Compound & Space group & Case & Theory & Average volume per atom [Å³ per atom] & experiment \\
\hline
Hf2Ni5N & Cmcm & - & DFT-r2SCAN & 12 & - \\
trigonal Ag3LiSe2 & P-3m1 & - & r²SCAN+D4 & 20 & - \\
monoclinic CaC2As2 & Pm & - & r²SCAN+rVV10 & 17 & - \\
trigonal Fe6TaZr2 & P-3m1 & - & DFT-PBEsol & 13 & - \\
orthorhombic Bi2O3 & Ama2 & - & DFT-r2SCAN & 20 & Bi2O3 (P-421c): volume = 16.91 Å³/atom (diffraction) \\
monoclinic ZnCuBaF7 & P2_1/m & - & DFT-r2SCAN & 13 & - \\
rhombohedral Zn2HfMg & R-3m & - & DFT-r2SCAN & 18 & - \\
Cu3SnO4 & C2/m & - & r²SCAN+U+rVV10 & 12 & - \\
hexagonal Rh3Co2Sr & P6/mmm & - & DFT-r2SCAN & 17 & - \\
MgF2 & Cmcm & - & DFT-r2SCAN & 13 & MgF2 (P42/mnm): volume = 10.73 Å³/atom (diffraction) \\
orthorhombic Ga2AgAs & Cmc2_1 & - & r²SCAN+rVV10 & 20 & - \\
hexagonal Be2W2C3 & P6_3/mmc & - & DFT-r2SCAN & 9 & - \\
monoclinic RuTiS3 & C2/m & - & r²SCAN+rVV10 & 17 & - \\
HfTaCrMn2SiH3 & Cm & - & DFT-r2SCAN & 10 & - \\
cubic Ga8Pd3Fe3Li2 & Pm-3m & - & DFT-r2SCAN & 14 & - \\
tetragonal ThSr2S4 & I-42d & - & r²SCAN+rVV10 & 24 & - \\
monoclinic WRuO4N & C2/c & - & r²SCAN+rVV10 & 11 & - \\
Ti2NbO5 & Pmn21 & no spin & r²SCAN+U & 11 & - \\
tetragonal MoRuScO6 & P-42_1m & - & DFT-r2SCAN & 11 & - \\
triclinic CuSrC & P-1 & - & DFT-r2SCAN & 19 & - \\
cubic Ta3TiC4 & Pm-3m & - & DFT-r2SCAN & 11 & - \\
Sn2WO7 & P21 & - & r²SCAN+rVV10 & 12 & - \\
1T-TiTe2 & - & - & optB86b-vdW & 26 & volume = 26.76 Å³/atom (diffraction) \\
cubic AlNiCoTa & F-43m & - & DFT-r2SCAN & 13 & - \\